{"formula": "K3YF6", "sg": "P21/c", "measured": "a = 6.338, b = 6.543 Å (single crystal, single-crystal X-ray diffraction, on the paper's own axes)", "xc": "vdW-DF-cx", "a [Å]": 6.319, "cell parameter along the b axis [Å]": 6.604, "lattice constant c [Å]": 10.944, "lattice angle β [°]": 124.34}
{"formula": "ZnB12O24H10", "sg": "P21/c", "xc": "optB86b-vdW", "a [Å]": 11.499, "cell parameter along the b axis [Å]": 8.576, "lattice constant c [Å]": 8.681, "lattice angle β [°]": 102.61}
{"formula": "tetragonal BiOBr", "sg": "P4/nmm", "measured": "a = 3.915, c = 8.076 Å (tetragonal)", "xc": "PBE0", "a [Å]": 3.905, "lattice constant c [Å]": 9.169}
{"formula": "rock salt EuSe", "measured": "a = 6.191 Å", "xc": "PBEsol", "a [Å]": 5.963}
{"formula": "rutile ZnF2", "sg": "P42/mnm", "measured": "a = 4.703, c = 3.134 Å (296 K)", "xc": "r2SCAN-L", "a [Å]": 4.724, "lattice constant c [Å]": 3.146}
{"formula": "sillenite-type Bi12GeO20", "measured": "a = 10.146 Å (cubic, 298 K)", "xc": "rVV10", "a [Å]": 10.294}
{"formula": "livingstonite HgSb4S8", "xc": "r2SCAN+D4", "a [Å]": 21.776, "cell parameter along the b axis [Å]": 3.948, "lattice constant c [Å]": 30.350, "lattice angle β [°]": 104.08}
{"formula": "hexagonal LiIO3", "measured": "a = 5.478, c = 5.17 Å (diffraction)", "xc": "r2SCAN0", "a [Å]": 5.449, "lattice constant c [Å]": 5.092}
{"formula": "wolframite-type WMnO4", "measured": "a = 4.824, b = 5.75, c = 4.99 Å (on the paper's own axes)", "xc": "PBE", "a [Å]": 4.793, "cell parameter along the b axis [Å]": 5.813, "lattice constant c [Å]": 5.019, "lattice angle β [°]": 91.18}
{"formula": "AuCu3-type Al3U", "measured": "a = 4.287 Å (cubic)", "xc": "PBEsol", "a [Å]": 4.217}
{"formula": "Ni3B2O6 kotoite", "measured": "a = 4.459, b = 5.396, c = 8.297 Å (diffraction, on the paper's own axes)", "xc": "B3LYP", "a [Å]": 4.486, "cell parameter along the b axis [Å]": 5.483, "lattice constant c [Å]": 8.377}
{"formula": "alpha-CaB4O7", "xc": "PBE0", "a [Å]": 7.866, "cell parameter along the b axis [Å]": 9.866, "lattice constant c [Å]": 14.430, "lattice angle β [°]": 120.93}